Task: estimate the r2SCAN result for MnCd3Se4 (I-42m).
Answer: volume 28 Å³ per atom

Task: estimate the r2SCAN result for KLiFeO5P (P21).
Answer: volume 14 Å³ per atom

Q: What does PBE give for InAu6Dy (Pmmn)?
A: The volume is 20 Å³ per atom.

Task: estimate the r2SCAN result for PaLaBa2O6 (P21/c).
Answer: volume 18 Å³ per atom

When Fe2O3 (R-3c) is measured, the volume is 10.09 Å³/atom (diffraction).
Task: estimate the HSE06+D3 result for alpha-iron sesquioxide.
Answer: volume 10 Å³ per atom

Measurements on Nb3Sn (Pm-3n) find a volume of 18.33 Å³/atom (diffraction).
Q: What does r2SCAN give for cubic niobium stannide?
A: The volume is 19 Å³ per atom.

Task: estimate the r2SCAN result for ordered K0.5Li0.5MnP (P4/nmm).
Answer: volume 20 Å³ per atom

Task: estimate the r2SCAN result for U3B2N2 (P-6m2).
Answer: volume 13 Å³ per atom

As measured, TbGa2 (P6/mmm) has a volume of 20.25 Å³/atom (diffraction).
Q: What does r2SCAN give for TbGa2 (P6/mmm)?
A: The volume is 21 Å³ per atom.

Task: estimate the r2SCAN+rVV10 result for MoCl4 (Cmmm).
Answer: volume 24 Å³ per atom

As measured, W2CoLi2O8 (P-1) has a volume of 10.49 Å³/atom (diffraction).
Q: What does PBE give for W2CoLi2O8 (P-1)?
A: The volume is 11 Å³ per atom.

Experimentally, Ni2USi2 (I4/mmm) has a volume of 15.01 Å³/atom (diffraction).
Task: estimate the PBE result for Ni2USi2 (I4/mmm).
Answer: volume 15 Å³ per atom